Calculated properties

ordered Hf0.25Zr0.5Ti0.25O2 in No. 25 was studied in GGA-PBE, where its volume equals 11.2 Å³ per atom.

Within GGA-PBE, MnGe3Te4 in No. 65 is found to have a volume of 26.4 Å³ per atom.

Within MACE-MPA-0 (machine-learned potential), ordered Ge0.25Si0.75 in No. 63 (under uniaxial strain of +4.5% in the [001] direction) is found to have a volume of 21.5 Å³ per atom.

Within PET-OMat-S (machine-learned potential), HfZr2Ga in No. 225 is found to have a volume of 20.6 Å³ per atom.

Experiment gives Ag3In (Pm-3m) a volume of 17.79 Å³/atom (diffraction). Within PET-OMat-S (machine-learned potential), Ag3In in P-3m1 is found to have a volume of 19.4 Å³ per atom.

AgCuAl2 in No. 187 ((10-10) biaxial strain, ε = +3%) was studied in SevenNet-0 (machine-learned potential), where its volume equals 15.8 Å³ per atom.

TmCo6Ge6 in No. 191 was studied in GGA-PBE, where its volume equals 13.5 Å³ per atom.

LiZnCrF6 in No. 163 was studied in PBE+U, where its volume equals 11.2 Å³ per atom.

HfZrO4 in P-4m2 was studied in PBE+U, where its volume equals 11.5 Å³ per atom.

Within GGA-PBE, Pd4In in No. 187 is found to have a volume of 16.8 Å³ per atom.

Within PET-OMat-S (machine-learned potential), Ga3V3N8 in No. 174 is found to have a volume of 13.2 Å³ per atom.

rhombohedral perovskite BiAlO3 ((0001) biaxial strain, ε = -1.5%) was studied in GGA-PBEsol, where its volume equals 10.7 Å³ per atom.

Within GGA-PBE, MgCdZn4O6 in No. 8 (under uniaxial strain of -1.6% in the [010] direction) is found to have a volume of 13.0 Å³ per atom.

Experimentally, unstrained Ag2Te (P21/c) has a volume of 22.58 Å³/atom (295 K, diffraction). Within PET-OMat-S (machine-learned potential), beta-Ag2Te in P21/c (+3% biaxial strain in the (001) plane) is found to have a volume of 24.1 Å³ per atom.

NbVZn6 in No. 123 ((001) biaxial strain, ε = +1.5%) was studied in SevenNet-0 (machine-learned potential), where its volume equals 15.0 Å³ per atom.

ZnSiBi2 in No. 122 was studied in PET-OMAD-S (machine-learned potential), where its volume equals 30.1 Å³ per atom.

CdBeSSe in No. 160 was studied in PET-OMat-S (machine-learned potential), where its volume equals 21.5 Å³ per atom.

Na3TaNb2O9 in No. 38 was studied in r²SCAN, where its volume equals 12.6 Å³ per atom.

Within PBE+U, Rb2LiCrF6 in Fm-3m is found to have a volume of 14.5 Å³ per atom.

Experiment gives NbSe2 (P63/mmc) a volume of 21.44 Å³/atom (diffraction). Within rev-vdW-DF2, 2H-niobium diselenide is found to have a volume of 22.2 Å³ per atom.

HfZr2TaSi4 in No. 25 was studied in GGA-PBE, where its volume equals 17.6 Å³ per atom.

IrNiGeSi in No. 26 was studied in GGA-PBEsol, where its volume equals 13.7 Å³ per atom.

Within r²SCAN, CdHgTe2 in Pmc21 (+1.2% uniaxial strain along [100]) is found to have a volume of 35.6 Å³ per atom.

Li6CoSb2 in No. 189 was studied in GGA-PBEsol, where its volume equals 17.4 Å³ per atom.